Computed values

- SnGe in P3m1, As substituting for Ge (site 2 of 3), 1 in 12: PBE density of states within about 0.4 eV of the Fermi level 0.196 states/eV per atom
- rhombohedral Sb2SeTe2 in R3m, No. 160: PBE+D3(BJ) volume 29.5 Å³/atom; vs experiment: Sb2SeTe2 (R-3m): volume = 30.32 Å³/atom (302 K, diffraction)